Formula	Space group	Theory	Volume [Å³ per atom]	observed
KCr2Te4	#166	r2SCAN+rVV10	27.6	-
Mg9V2O12	#12	r2SCAN	9.6	-
AlSBr	#59	rev-vdW-DF2	25.7	-
Ac4PoTe5	#26	r2SCANh	38.5	-
ScPSe	#62	PBEsol	17.6	-
LuWO4Cl	P-1	r2SCAN	16.8	-
SnSi2N4	#148	HSE06	12.1	-
Sc2Hf2N3	#166	r2SCAN	13.1	-
CsBa6Zr7O21	#194	r2SCAN	15.3	-
Cu8AlTa21Se43	P3	r2SCAN+D4	23.5	-
Ag3ReO4Te	#198	r2SCAN	20.8	-
PbO	Pmc21	r2SCAN+rVV10	18.9	PbO (P4/nmm): volume 19.68 Å³/atom (77 K, diffraction)
CoIrGe2	#11	r2SCAN	14.4	-
Na6Li6MgO7	#148	r2SCAN+rVV10	11.3	-
Sr3Lu(BO3)3	#148	HSE06	12.9	-
LiSr2Zn2GaN4	#12	r2SCAN	13.2	-